DFT results

crystal, space group, case, functional, remark, result, experiment
monoclinic MoSSe, #8, -, HSE06@PBE, -, calculated largest eigenvalue gap in the neighborhood of the Fermi level 1.173 eV; calculated HOMO-LUMO gap 1.173 eV, "MoSSe (P3m1): band gap = 1.96 eV (film, 1 layer, 13 K, scanning tunnelling spectroscopy)"
Fe6Co3PdNi2, Cmmm, "neutral Co vacancy (next to 8 Fe, 3 Ni and 1 Pd), 24-atom cell", PBEsol, -, mean radial displacement of the defect's first coordination shell (positive outward) -0.021 Å; maximum change in position of a host atom 0.069 Å, -
tetragonal Ni2B, #140, "neutral B antisite on the Ni site, 24-atom host supercell, B-rich regime", PBEsol, -, E_form 1.0 eV, -
orthorhombic ordered W0.25Mo0.75S2, #25, "neutral Mo-site vacancy (site 3 of 3), supercell size: 24 atoms", PBE+D3(BJ), "doubtful: the moment doesn't fit the electron count, so bands are partly filled on this k-mesh", net spin magnetisation per cell 1.149 Bohr magnetons; maximum local spin moment 0.309 Bohr magnetons, -
Cs2HfCl6, Fm-3m, "(111) surface, 11.9 Å film", PBEsol, -, mean nearest-neighbor separation 2.699 Å; separation of the film's two opposite outermost atomic planes 8.832 Å; shortest interatomic distance d_min 2.436 Å, -
trigonal PtSeTe, #156, "(11-20) slab, d_slab = 7.9 Å", PBE, -, mean nearest-neighbor separation 2.539 Å; separation of the film's two opposite outermost atomic planes 6.224 Å; shortest interatomic distance d_min 2.448 Å, -
rhombohedral ordered In0.6Al0.4As0.2Sb0.8, #160, "(11-20) slab, d_slab = 6.7 Å", PBE+D3(BJ), doubtful: it includes the strain energy of another functional's geometry, surface energy σ 0.6 J m⁻², -
A15 W, -, "(001) slab, d_slab = 5.7 Å", PBEsol, -, mean nearest-neighbor separation 2.521 Å; separation of the film's two opposite outermost atomic planes 4.821 Å; shortest interatomic distance d_min 2.411 Å, -
Mg, Im-3m, -, PBEsol, -, lattice parameter along the a axis 3.555 Å; calculated density 1.797 g/cm³; mean nearest-neighbor separation 3.078 Å; average bond length from Mg to its 8 closest atoms 3.078 Å, Mg (phase not stated): density = 1.74 g/cm³ (hexagonal)
Pb4SnS5, Immm, "neutral Pb vacancy (site 2 of 2), 30-atom cell, from the pure elements", PET-OMat-S (machine-learned potential), -, E_form 1.5 eV, -
monoclinic NbTe2, C2/m, "(010) surface, 5.4 Å film", rev-vdW-DF2, doubtful: it includes the strain energy of another functional's geometry, surface energy σ 0.6 J m⁻², -
ZnTe, F-43m, "(110) surface, 10.9 Å film", LDA, -, ionization potential 5.3 eV, ionisation energy = 5.75 eV ((110) face)
monoclinic ordered MgSe0.75Te0.25, #8, "(010) slab, d_slab = 10.8 Å", HSE06+D3(BJ), -, electron affinity χ 3.1 eV, -
rhombohedral ordered AlAs0.5Sb0.5, #160, "(11-20) slab, d_slab = 6.2 Å", LDA, -, surface energy σ 0.8 J m⁻², -
bcc K, -, -, MACE-MPA-0 (machine-learned potential), -, average volume per atom 75 A^3/atom, "volume = 71.77 Å³/atom (66 K, diffraction)"
rhombohedral Ba3TiMoO8, #160, "neutral Ba-site vacancy (6-fold site), supercell size: 26 atoms", PBE, -, net spin magnetisation per cell 2 Bohr magnetons; maximum local spin moment 0.621 Bohr magnetons, -
orthorhombic TiNiSi2, #31, "(100) slab, d_slab = 3.8 Å", PET-OMat-S (machine-learned potential), -, surface energy σ 1.4 J m⁻², -
BaZnAsF, P4/nmm, "(100) surface, 6.3 Å film", PBEsol, -, calculated E_g (direct) 0.880 eV, -
wurtzite BP, -, "(10-10) slab, d_slab = 16.5 Å", HSE06, -, ionization potential 5.4 eV, -
rhombohedral ordered ZnS0.5Se0.5, #160, "neutral Se-site vacancy, 28-site supercell, all Δμ = 0 relative to the elemental phases", PET-MAD-S 1.6+D3(BJ) (machine-learned potential), -, E_form 3.5 eV, -
monoclinic RuNiGe2, #4, -, optB86b-vdW, doubtful: it includes the strain energy of another functional's geometry, ΔE_f -0.3 eV per atom, -
rhombohedral YCoO3, #167, -, PET-OMAD-S (machine-learned potential), -, average volume per atom 10 A^3/atom, -
Ti2AlC MAX phase, #194, "(11-20) slab, d_slab = 6.1 Å", PBE, -, surface energy σ 2.4 J m⁻², -
Ta2NbAl9, C2/m, -, PBE, -, N(E) within ~0.4 eV of E_F 0.162 states/eV per atom, -
HfZr2N3, I4/mmm, -, PBEsol, -, ΔE_f -2.0 eV per atom, -
rhombohedral ordered LiTa0.5Nb0.5O3, #146, -, SCAN, -, calculated largest eigenvalue gap in the neighborhood of the Fermi level 3.990 eV; calculated HOMO-LUMO gap 3.990 eV, -
TaWS4, -, 2D sheet, PBE, -, lattice parameter along the a axis 3.270 Å; length of lattice vector b 5.682 Å; separation of the outermost nuclei along the surface normal 3.135 Å, -
WNbO4, Cmmm, -, PBE, -, N(E) within ~0.4 eV of E_F 0.443 states/eV per atom, -
tetragonal LaC2, #139, "(100) slab, d_slab = 3.9 Å", PBEsol, -, surface energy σ 1.0 J m⁻², -
monoclinic ordered Mg0.25Cd0.25Zn0.5S, #8, "(010) slab, d_slab = 3.9 Å", r²SCAN, -, electron affinity χ 3.1 eV, -
RuCuAl4, I422, "(100) surface, 6.0 Å film", LDA, -, work function Φ 4.2 eV, -
orthorhombic OsSb2, #58, "Nb-on-Os substitution, on 1 of 8 sublattice sites", PBEsol, "doubtful: the moment doesn't fit the electron count, so bands are partly filled on this k-mesh", calculated HOMO-LUMO gap 0.000 eV, -